Computed values

When ordered Ga0.375Al0.625As (Pmm2) is calculated with rVV10, the theoretical largest E_g near the Fermi energy is 1.121 eV and the theoretical ε(lowest unoccupied) − ε(highest occupied) is 1.121 eV. When neutral antisite S on the Se sublattice in Mo3S6Se2W (Imm2) (24-site supercell) is calculated with DFT (LDA), the theoretical largest E_g near the Fermi energy is 0.740 eV and the theoretical ε(lowest unoccupied) − ε(highest occupied) is 0.740 eV. When a neutral S vacancy (next to 1 Hf and 2 Zr) in HfZr3S4Se4 (P3m1) (36-atom cell) is calculated with HSE06+D3(BJ), the theoretical largest E_g near the Fermi energy is 1.548 eV and the theoretical ε(lowest unoccupied) − ε(highest occupied) is 0.000 eV. We ran DFT-HSE06 on Pb4S5Se2Sn3 (Cm) and found that its theoretical largest E_g near the Fermi energy is 0.269 eV and its theoretical ε(lowest unoccupied) − ε(highest occupied) is 0.269 eV. We ran DFT-PBEsol on Fe incorporated on the Li sublattice (site 1 of 2) in hexagonal dilithium peroxide (P63/mmc) (1/36 substitution) (remark: doubtful) and found that its theoretical largest E_g near the Fermi energy is 0.368 eV. In the lab, undoped LiO (P63/mmc) shows an optical gap of 3.0 eV (powder, 295 K, UV/Vis diffuse reflectance). We ran DFT-r2SCAN on AgCl6Fr2Sb (Fm-3m) and found that its theoretical largest E_g near the Fermi energy is 1.674 eV and its theoretical ε(lowest unoccupied) − ε(highest occupied) is 1.674 eV. We ran DFT-r2SCAN on Br incorporated on the F sublattice (2-fold site) in ytterbium trifluoride (Pnma) (1/24 substitution) (remark: doubtful; 4f levels left out) and found that its theoretical largest E_g near the Fermi energy is 6.620 eV. When a neutral Se monovacancy in K2Li2SeTe (P4mm) (48-site supercell) is calculated with DFT-HSE06, the theoretical largest E_g near the Fermi energy is 2.123 eV. We ran DFT-HSE06 on N incorporated on the O sublattice (site 1 of 3) in CuO7Si2Sr2 (P-421m) (doped with 7.14% nitrogen) and found that its theoretical largest E_g near the Fermi energy is 2.082 eV, its theoretical ε(lowest unoccupied) − ε(highest occupied) is 2.082 eV, its total spin moment m_s of the cell is 3 μ_B and its largest single-site spin moment (m_max) is 0.791 μ_B. We ran DFT-HSE06 on Ag incorporated on the Si sublattice in lutetium disilicate (C2/m) (1/6 substitution) and found that its theoretical largest E_g near the Fermi energy is 3.321 eV, its theoretical ε(lowest unoccupied) − ε(highest occupied) is 1.987 eV, its total spin moment m_s of the cell is 1 μ_B and its largest single-site spin moment (m_max) is 0.752 μ_B. Experiment gives undoped Lu2Si2O7 (C2/m) an optical gap of 7.15 eV (10 K, exciton peak in synchrotron VUV luminescence excitation). When a neutral O interstitial in Mo4S3Se2Te3 (Pm) (24-site supercell) is calculated with DFT-HSE06, the theoretical largest E_g near the Fermi energy is 1.176 eV and the theoretical ε(lowest unoccupied) − ε(highest occupied) is 1.176 eV. When Se incorporated on the Te sublattice in Rb2Te2Zn (Ibam) (1/12 substitution) is calculated with DFT-HSE06, the theoretical largest E_g near the Fermi energy is 2.846 eV and the theoretical ε(lowest unoccupied) − ε(highest occupied) is 2.846 eV.